DFT results

Formula  Symmetry  Functional  Maximum Pourbaix decomposition energy per N atom at pH 1 from −0.5 to 0 V [eV]
Ti4CN3  R-3m  derived from a Pourbaix diagram (r2SCAN, with tabulated energies of ions and oxides)  3.472